Calculated properties

We ran GGA-PBEsol on α-cristobalite SiO2 in P43212 (at 10 GPa) and found that its volume is 10.7 Å³/atom. Experiment gives SiO2 (P41212) at ambient pressure a volume of 14.11 Å³/atom (10 K, diffraction). We ran GGA-PBE on CaWO₄ (calcium tungsten oxide) in I4₁/a (-1% biaxial strain in the (001) plane) and found that its volume is 13.3 Å³/atom. Experiment gives unstrained CaWO4 (I41/a) a volume of 13.04 Å³/atom (298 K, diffraction).